CoPdGeSi (P4mm) by LAK → mean atomic volume 13.8 Å^3/atom
CLYC (YLiCs$_{2}$Cl$_{6}$), ε_[110] = +2%, uniaxial by PBEsol (remark: without LO-TO splitting) → maximum zone-center phonon frequency (no LO-TO splitting) 279 1/cm
MoV$_{2}$TaS$_{6}$ (R3, #146) by PBE (remark: doubtful) → magnetic moment per atom 0.28 Bohr magnetons per atom
BiGaCu$_{6}$ (Pmm2, #25) by PET-OMat-S (machine-learned potential) → heat of formation 0.07 eV/atom
Zr2PbSiO8 (I-4m2) by PBEsol → cell parameter a 6.774 Å, lattice constant c 6.502 Å, ρ 6.075 g/cc, mean NN distance 1.883 Å
AlGaSb$_{2}$ (Cm, #8), ε_[100] = +2.4%, uniaxial by PBEsol → harmonic mean of the directional hole effective masses 0.088 m₀, E$_{strained}$ − E$_{unstrained}$ 4.453 meV per atom, tension-positive uniaxial stress 2.090 GPa
LaBiGa2S6 (P4/mmm) by PBEsol → heat of formation -0.61 eV/atom
BP (P$\bar{6}$m2, #187) by PBEsol → ρ 3.404 g/cc, mean NN distance 2.171 Å, cell parameter a 2.985 Å, lattice constant c 2.642 Å, minimum B–neighbor distance d$_{min}$ 2.171 Å; vs experiment: BP (sphalerite, F-43m): density = 2.97 g/cm³ (theoretical (X-ray) density)
Li2AgHF2 (P-3m1), -2.25% biaxial strain in the (0001) plane, other dimensions held by SevenNet-l3i5 (machine-learned potential) → E$_{strained}$ − E$_{unstrained}$ 4.898 meV per atom, mean in-plane stress σ$_{∥}$ (positive = tensile) -3.443 GPa
BaTiO3 (Amm2), -2.4% biaxial strain in the (100) plane by SevenNet-l3i5 (machine-learned potential) → mean atomic volume 13.2 Å^3/atom; vs experiment: unstrained BaTiO3 (Amm2): volume = 12.85 Å³/atom (diffraction)
fluorite-type GeO$_{2}$ by r2SCAN → mean atomic volume 9.0 Å^3/atom; vs experiment: GeO2 (P42/mnm): volume = 9.21 Å³/atom (diffraction)
InSc$_{3}$N$_{4}$ (Pm$\bar{3}$m, #221) by MACE-MPA-0 (machine-learned potential) → mean atomic volume 11.8 Å^3/atom
TiHfSn$_{2}$O$_{6}$ (Amm2, #38), under uniaxial strain of +2.4% in the [001] direction, other dimensions fixed by PET-MAD-S 1.6 (machine-learned potential) → E$_{strained}$ − E$_{unstrained}$ 3.169 meV per atom, tension-positive uniaxial stress 3.039 GPa
Zn$_{4}$TeSe$_{3}$ (P$\bar{4}$3m, #215), at a pressure of 2 GPa by PBE → softest optical mode frequency at q = 0 (negative if unstable) 64.43 1/cm, birefringence (n$_{e}$ − n$_{o}$) 0.000
zircon-type ZrSiO$_{4}$, ε$_{biax}$ = +1.5% in the (100) plane by PBE → mean atomic volume 11.4 Å^3/atom; vs experiment: unstrained ZrSiO4 (I41/amd): volume = 10.90 Å³/atom (diffraction)
Mn2PtNi5 (P4/mmm) by LDA → DOS within ~0.2 eV of E$_{F}$ 1.212 states/eV per atom, spin polarization around the Fermi energy 14.24 %, largest local magnetic moment (spin contribution) 3.154 μB
AlIn$_{2}$P$_{2}$As (P3m1, #156), at a pressure of 3 GPa by TASK → computed electronic band gap 1.95 eV
wurtzite ZnO (P6$_{3}$mc, #186) by PBE+D3(BJ) → mean atomic volume 12.1 Å^3/atom; vs experiment: volume = 11.90 Å³/atom (293 K, diffraction)
Al$_{4}$NiPt$_{2}$Co (Pm, #6) by LDA → heat of formation -0.71 eV/atom
GeSi$_{2}$N$_{4}$ (P2$_{1}$/m, #11), ε$_{biax}$ = -2% in the (001) plane by PET-OMAD-S (machine-learned potential) → mean atomic volume 10.8 Å^3/atom
CuO (P42/mmc) by PBE → DOS within ~0.2 eV of E$_{F}$ 0.565 states/eV per atom, Fermi velocity averaged over the Fermi surface 2.909 10⁵ m/s
InAg$_{2}$Au (P3m1, #156) by PBE → mean atomic volume 19.4 Å^3/atom
ReWS$_{4}$ (P2$_{1}$/m, #11), at a pressure of 6 GPa by PBE+D3(BJ) → computed electronic band gap 0.00 eV
RuWO5 (Amm2) by r2SCAN (remark: doubtful: it includes the strain energy of another functional's geometry) → heat of formation -1.71 eV/atom